{"compound": "N₅NbTi₄", "space_group": "R3̄m, #166", "method": "DFT-PBEsol", "lattice constant a [Å]": 2.989, "lattice constant c [Å]": 36.98, "density [g/cm³]": 6.172, "mean distance to the nearest neighbour [Å]": 2.110, "shortest distance from Nb to its first shell of neighbours [Å]": 2.189, "longest distance from Nb to its first shell of neighbours [Å]": 2.189}
{"compound": "alpha-NaFeO2-type sodium indate", "lab value": "band gap 3.9 eV (rhombohedral delafossite, powder, diffuse reflectance spectroscopy)", "method": "HSE06@PBE", "calculated smallest direct gap [eV]": 3.326}
{"compound": "monoclinic InSe", "space_group": "C2/m", "lab value": "InSe (γ, R3m): band gap 1.25 eV (single crystal, 298 K, PL peak energy, exfoliated multilayer flake about 20 nm thick, photoluminescence)", "method": "HSE06@PBE", "calculated band gap [eV]": 1.1}
{"compound": "CuGaSSe", "space_group": "Cc", "system": "at 2 GPa", "method": "DFT-PBEsol", "change in volume [%]": -2.363}
{"compound": "LiPt₂Zr", "space_group": "Fm3̄m, #225", "system": "at 2 GPa", "method": "PET-OMAD-S (machine-learned potential)", "volume [Å³/atom]": 16}
{"compound": "GeSi₄Sn₃", "space_group": "R3m, #160", "method": "PET-MAD-S 1.6 (machine-learned potential)", "lowest optical phonon at the zone centre (negative if imaginary) [cm⁻¹]": 36.02}
{"compound": "Y2InGaO6", "space_group": "R3", "system": "at 8 GPa", "method": "WC", "mean electron effective mass [m_e]": 0.35}
{"compound": "AlN₄ScY₂", "space_group": "P2/m, #10", "method": "PET-OMAD-S (machine-learned potential)", "volume [Å³/atom]": 12}